Calculations on ordered Sn$_{0.25}$Si$_{0.75}$C (space group No. 156) (biaxially strained by +2.25% in the (0001) plane) with PET-MAD-S 1.6 (machine-learned potential) yield a strain energy per atom of 17.43 meV atom⁻¹ and a mean in-plane stress (negative in compression) of 10.22 GPa.

Calculations on GeHfO4 (space group P63mc) with DFT-LDA yield a theoretical energy gap of 4.5 eV.

With GGA-PBE, we obtain for Ce1 P2 Pd2 (space group No. 139) a wavenumber of the lowest-lying optical phonon at the Brillouin zone centre (negative if imaginary) of 77.06 cm-1.

With rSCAN, we obtain for zinc telluride (ZnTe) (space group No. 63) (constrained to the MnTe lattice) a theoretical energy gap of 0.0 eV. As measured, unstrained ZnTe (sphalerite, F-43m) has a band gap of 2.25 eV (at Γ).

With GGA-PBEsol, we obtain for MnP-type iron(III) phosphide (remark: not the ground state) a maximum first-shell bond length around iron of 2.305 angstrom.

Calculations on GST225 (Ge$_{2}$Sb$_{2}$Te$_{5}$) (space group No. 8) (biaxially strained by +3% in the (001) plane) with GGA-PBEsol yield a mean atomic volume of 31 Å³/atom.

With GGA-PBEsol, we obtain for B2 La1 Rh3 (space group No. 191) a mean atomic volume of 13 Å³/atom. Experiment gives B2 La1 Rh3 (P6/mmm) a volume of 13.63 Å³/atom (diffraction).

With MACE-MPA-0 (machine-learned potential), we obtain for silver cobaltite (AgCoO$_{2}$) (space group No. 123) (remark: not the ground state; doubtful: it relaxed to a cell whose proportions differ from the given one's by over 8%) a θ$_{D}$ from the mean sound velocity of 352.0 K.

With GGA-PBEsol, we obtain for ordered Hf$_{0.5}$Zr$_{1.5}$CN (space group No. 8) a DOS near E$_{F}$ (about ±0.2 eV) of 0.258 states/eV per atom.

With GGA-PBEsol, we obtain for YNbO4 (space group P21) (+1.5% uniaxial strain along [001]) a cell parameter a of 5.151 angstrom, a length of lattice vector b of 5.161 angstrom, a unit-cell edge length c of 5.416 angstrom, a calculated density of 5.729 g cm⁻³, a mean nearest-neighbour distance of 2.013 angstrom and a minimum distance from Nb to its nearest neighbors of 1.910 angstrom. As measured, unstrained YNbO4 (β-fergusonite, C2/c) has a density of 5.57 g/cm³ (calculated from cell).

With MACE-MPA-0+D3(BJ) (machine-learned potential), we obtain for C1 O6 Si2 (space group No. 21) (at 2.5 GPa) a mean atomic volume of 12 Å³/atom.

With r²SCAN, we obtain for N8 Nb7 Zr1 (space group No. 12) (biaxially strained by +2% in the (010) plane) a DOS near E$_{F}$ (about ±0.4 eV) of 0.371 states/eV per atom.

Calculations on Sb (space group Pm-3m) with GGA-PBEsol yield a calculated density of 7.091 g cm⁻³, a mean nearest-neighbour distance of 3.055 angstrom, a cell parameter a of 3.055 angstrom and an average nearest-neighbor distance at the 6-coordinate Sb site of 3.055 angstrom. Measurements on Sb (Pm-3m) find a = 3.16 Å (diffraction). Measurements on Sb (grey, R-3m) find a density of 6.69 g/cm³.

Calculations on defect chalcopyrite cadmium indium telluride (uniaxial strain ε = +0.8% along [001]) with GGA-PBEsol yield a wavenumber of the lowest-lying optical phonon at the Brillouin zone centre (negative if imaginary) of 45.13 cm-1.

Calculations on a 2D sheet of Br1 Cl1 Fe1 with GGA-PBE yield a theoretical energy gap of 0.0 eV.

Calculations on MoCr2Ge6 (space group C222) (on the lattice of MoCr2Si6) with GGA-PBE (remark: doubtful: the gap is so narrow that the bands may be crossed or inverted) yield a theoretical minimum direct band gap of 0.283 eV.

Calculations on ordered W$_{0.5}$Mo$_{0.5}$N (space group No. 164) with PET-OMat-S (machine-learned potential) yield a mean atomic volume of 10 Å³/atom.

With GGA-PBE, we obtain for Al6 As6 Ga1 P1 (space group No. 44) (remark: doubtful) an average electron effective mass of 0.36 m_0.

Calculations on AuCuV2Se4 (space group P-6m2) with GGA-PBE yield a mean atomic volume of 19 Å³/atom.

With rVV10, we obtain for Al1 B1 N1 Sb1 (space group No. 187) (constrained to the AlBNAs lattice) (remark: doubtful: it relaxed to a cell whose proportions differ from the given one's by over 8%) an elastic constant C$_{11}$ of 471.9 GPa, an elastic constant C$_{12}$ of 297.1 GPa, an elastic constant C$_{13}$ of 20.71 GPa, an elastic constant C$_{33}$ of 27.17 GPa and an elastic constant C$_{44}$ of -8.81 GPa.

With GGA-PBEsol, we obtain for W2Mo5 (space group C2/m) (-1% uniaxial strain along [001]) a maximum first-shell bond length around molybdenum of 2.733 angstrom and an average strain perpendicular to the loading direction of 0.320 %.

Calculations on As1 I1 Mg2 (space group No. 160) (uniaxial strain ε = +1.5% along [11$\bar{2}$0]) with SCAN yield a mean atomic volume of 32 Å³/atom.

With PET-MAD-S 1.6 (machine-learned potential), we obtain for ordered PbTe$_{0.75}$Se$_{0.25}$ (space group No. 221) (uniaxial strain ε = -2% along [110]) a strain energy per atom of 1.324 meV atom⁻¹ and a σ (uniaxial, tension positive) of -0.650 GPa.

With PBE+D3(BJ), we obtain for ordered W$_{0.5}$Mo$_{0.5}$S$_{1.75}$Se$_{0.25}$ (space group No. 6) a hole effective mass (harmonic mean over directions) of 0.722 m_0.